Simulation summary

Hf3P4 (space group R-3m, #166) by HISS → min. optical phonon freq. at Γ (imag. as negative) -47.77 cm⁻¹
LaGeNO2 (space group Imma, #74) by r²SCAN (remark: without LO-TO splitting) → highest Γ-point phonon frequency 788 cm⁻¹
Ra2CdSeO6 (space group Fm-3m) by HSE → calculated energy gap 1.4 eV
Pd2Si3 (space group P63/mmc) by GGA-PBEsol → near-Fermi-level density of states (DOS, window half-width ≈ 0.2 eV) 0.278 states/eV per atom
Co2SnPb3 (space group Fmm2, #42) by PET-OMat-S (machine-learned potential) → G_Hill 29.29 GPa, E_VRH 76.10 GPa, highest Γ-point phonon frequency of the simulation cell 147.7 cm⁻¹, Poisson's ratio from the Hill-averaged bulk and shear moduli 0.299, speed of sound (longitudinal, polycrystalline) 2.988 km s⁻¹, speed of sound (shear waves, polycrystal) 1.601 km s⁻¹
LaHf2Ni (space group P4/mmm, #123) by HSE → min. optical phonon freq. at Γ (imag. as negative) 40.05 cm⁻¹
Ta7Mo (space group P4/mmm, #123) by GGA-PBEsol (remark: without LO-TO splitting) → highest Γ-point phonon frequency 202 cm⁻¹
In5Ga3P8 (space group R3m) by r²SCAN (remark: without LO-TO splitting) → highest Γ-point phonon frequency 376 cm⁻¹
Ta2Ru3IrAl2 (space group P4mm, #99) by r²SCAN → formation energy per atom -0.7 eV per atom
Ti4Al3 (space group P6/mmm), +4.5% shear strain between [1-100] and [0001] by DFT-LDA → calculated energy gap 0.0 eV
perovskite Ti3AlC, under uniaxial strain of +0.75% in the [110] direction by HSE → near-Fermi-level density of states (DOS, window half-width ≈ 0.2 eV) 0.429 states/eV per atom, E_strained − E_unstrained 0.662 meV/atom, uniaxial normal stress (compression negative) 1.954 GPa
Ge2Sb2O (space group Cmc21, #36) by DFT-LDA (remark: doubtful: it relaxed to a cell whose proportions differ from the given one's by over 8%) → near-Fermi-level density of states (DOS, window half-width ≈ 0.2 eV) 0.175 states/eV per atom
NaAgF2 (space group P63/mmc, #194) by vdW-DF → average electron effective mass 0.58 mₑ
ordered Cd0.5Hg0.5Se (space group Cm, #8) by HSE (remark: doubtful: it includes the strain energy of another functional's geometry) → energy of mixing ΔE_mix (reference states: CdSe and HgSe, both in space group P63mc) 3.073 meV/atom
4H-SnS2 by PBEsol on HSE06 bands + SOC → mean mobility of electrons over crystal directions at room temperature 90.44 cm²/(V s), μ_e in the basal plane at room temperature 98.34 cm²/(V s), electron mobility μ_e in the c direction at room temperature 74.64 cm²/(V s), electron mobility (strain-plane average, 300 K) 98.34 cm²/(V s), μ_e at room temperature (⊥ strained plane) 74.64 cm²/(V s) [expt.: SnS2 (P-3m1): electron mobility = 46 cm²/(V s) (single crystal, 298 K, n-type, vapor transport, annealed 500 C in sulfur), electron mobility = 51.5 cm²/(V s) (295 K, Hall mobility, highest value in a review's table), electron mobility = 50 cm²/(V s) (single crystal)]
SnGe8Pb3 (space group Pmm2, #25) by PET-MAD-S 1.6 (machine-learned potential) → average volume per atom 28 A^3/atom
Pb2Sn4Se5Te (space group P3m1, #156) by rev-vdW-DF2 (remark: doubtful: the gap is so narrow that the bands may be inverted) → hole eff. mass (directional harmonic avg.) 0.218 mₑ
Ba3Sn2O7 (space group Cmmm, #65) by GGA-PBEsol → hole eff. mass (directional harmonic avg.) 1.233 mₑ
Na2SeI4 (space group I4/mmm, #139) by AK13 → direction-averaged optical dielectric constant 4.099, direction-averaged n(0) 2.025
Ga (space group Cmcm), at 9 GPa by PET-OMat-S (machine-learned potential) (remark: doubtful: it relaxed to a cell whose proportions differ from the given one's by over 8%; without LO-TO splitting) → highest Γ-point phonon frequency 218 cm⁻¹ [expt.: Ga (Cmce) at ambient pressure: highest zone-centre phonon = 246 cm⁻¹ (Raman scattering)]
Ti6O (space group P-31m, #162), under uniaxial strain of -1% in the [11-20] direction by HSE → near-Fermi-level density of states (DOS, window half-width ≈ 0.2 eV) 0.453 states/eV per atom, E_strained − E_unstrained 0.868 meV/atom, uniaxial normal stress (compression negative) -2.022 GPa
InGa3P3As (space group P3m1) by GGA-PBEsol (remark: doubtful) → lattice thermal conductivity parallel to c (300 K) 25.38 W/m·K
MgZn3S2Se2 (space group R3m) by evGW0@r2SCAN → calculated minimum direct band gap 3.097 eV
Zr2SiGeO8 (space group I-4, #82) by GGA-PBEsol → speed of sound (shear waves, polycrystal) 4.130 km s⁻¹, Debye temperature from elastic constants 636.9 K
TiRuSi2 (space group Pmn21, #31) by HSE → near-Fermi-level density of states (DOS, window half-width ≈ 0.2 eV) 0.407 states/eV per atom
Ca2AlF8 (space group C2/m, #12), shear strain of +3% between the [100] and [010] directions by r²SCAN → min. optical phonon freq. at Γ (imag. as negative) 100.3 cm⁻¹
Mg2Be2SSe3 (space group P3m1, #156) by PET-OMAD-S (machine-learned potential) (remark: without LO-TO splitting) → highest Γ-point phonon frequency 580 cm⁻¹
Sr2Zn3Ge (space group Pmm2, #25) by HSE → calculated energy gap 0.0 eV
CuAg2In (space group I4/mmm) by TM → formation energy per atom 0.0 eV per atom
Ga2Al2As3P (space group Cmm2) by r²SCAN → calculated density 4.205 g/cm^3, nearest-neighbor distance averaged over all atoms 2.411 Å, unit cell dimension a 7.948 Å, b 7.948 Å, length of lattice vector c 5.616 Å, average P-site bond length (4 nearest neighbors) 2.391 Å
B2 VRu (space group Pm-3m) by GGA-PBEsol → near-Fermi-level density of states (DOS, window half-width ≈ 0.2 eV) 1.589 states/eV per atom, Fermi-surface average of v_F 3.050 10⁵ m/s
Ni5PtB6 (space group Cm, #8) by r²SCAN → near-Fermi-level density of states (DOS, window half-width ≈ 0.4 eV) 0.274 states/eV per atom, highest Γ-point phonon frequency of the simulation cell 780.1 cm⁻¹, energy of mixing ΔE_mix (reference states: PtB and NiB, both in space group R-3m) -7.266 meV/atom